DFT results

1. MgMnGa₂ intermetallic (P4/mmm): r2SCAN cell volume per atom 16.2 Å³ per atom
2. Ba₂N₂I (C2/c): r2SCAN+rVV10 cell volume per atom 26.7 Å³ per atom
3. cesium tin vanadium fluoride CsSn₂VF₈ (P1̄): r2SCAN+U cell volume per atom 18.0 Å³ per atom
4. La₂AgGa₇ intermetallic (P4̄m2): r2SCAN cell volume per atom 20.4 Å³ per atom
5. RbSr3Cu4Cl12 (R32): r2SCAN+U+rVV10 cell volume per atom 30.9 Å³ per atom
6. C₁₁H₇O₃Re (P1̄): r2SCAN+rVV10 cell volume per atom 10.8 Å³ per atom [measured: volume 11.49 Å³/atom (150 K, diffraction)]
7. Nd3Pt2 (R-3): r2SCAN cell volume per atom 26.5 Å³ per atom
8. Na₂MnS₂O₈ (C2/c): r2SCAN+U cell volume per atom 12.2 Å³ per atom